Calculated properties

compound; symmetry; system; theory; remark; result; expt.
CaMgNCl; I-4m2; -; PBE+rVV10L; -; electron effective mass 0.23 electron masses; -
hexagonal tungstia; P6/mmm; -; PBE0@PBE; -; calculated smallest direct gap 3.567 eV; WO3 (P21/c): smallest direct gap 3.5 eV (direct optical gap, photoelectrochemical)
Ba2CaMoO6; I4/m; -; DFT-LDA; -; "density 5.979 g/cm³; mean distance to the nearest neighbour 2.106 Å; lattice constant a 5.811 Å; lattice constant c 8.335 Å; mean distance from the Mo site to its 6 nearest neighbours 1.911 Å"; a = 5.906, c = 8.388 Å (tetragonal tilted double perovskite (a0a0c-), 100 K, synchrotron X-ray powder diffraction)
AuInO3; C2/c; -; SevenNet-0 (machine-learned potential); -; formation energy -0.82 eV per atom; -
fluorite-type CoSi2; Fm-3m; +2.4% uniaxial strain along [111]; DFT (PBEsol); without LO-TO splitting; highest zone-center phonon 343 cm⁻¹; -
VReS2Te2; Pm; -; PBE+D3(BJ); -; density of states within about 0.4 eV of the Fermi level 0.492 states/eV per atom; -
open-framework elemental silicon (Si24); -; -; SCC-DFTB (tight binding); -; "shear modulus (Hill average) 49.56 GPa; Young's modulus (Hill average) 124.5 GPa; energy relative to the diamond structure 129.0 meV/atom; Poisson's ratio (Hill average) 0.256; Vickers hardness (empirical estimate) 7.484 GPa"; "Si (Fd-3m): shear modulus 66.2 GPa, Poisson's ratio 0.22 (298 K), microindentation hardness 11.27 GPa; Si (diamond, Fd-3m): Young's modulus 169 GPa (298 K, in the (111) plane)"
LiAlHf2O6; Pmm2; -; DFT (PBEsol); doubtful; hole mass (harmonic mean over directions) 1.900 m_e; -
Bi2S3; -; sheet, +2.4% biaxial strain in its plane; DFT (PBE); -; electron affinity 5.64 eV; -
HfZrSnO6; P3m1; at 7.5 GPa; DFT (PBE); -; hole mass (harmonic mean over directions) 0.982 m_e; -
TiSiO4; Fmmm; -; DFT (PBEsol); -; hole mass (harmonic mean over directions) 1.488 m_e; -
PbZnSe2; P3m1; -; RPBE; -; formation energy -0.52 eV per atom; -